Computed values

TlInP2Se6 [P-1]
functional: r²SCAN+D3
remark: D3 may have made this false
formation energy: -0.38 eV per atom

Na2Ti3O7 [P21/m]
functional: DFT-HSE06
volume: 12.1 Å³ per atom
expt.: volume = 12.16 Å³/atom (diffraction)

zircon-type HoO$_4$V
functional: PBE+D3
elastic constant C33: 310 GPa
elastic constant C44: 46.3 GPa
elastic constant C66: 18.1 GPa
expt.: C33 = 310.5 GPa, C44 = 48.5 GPa, C66 = 16.07 GPa

AlLa [Cmcm]
functional: r²SCAN+D3
volume: 26.0 Å³ per atom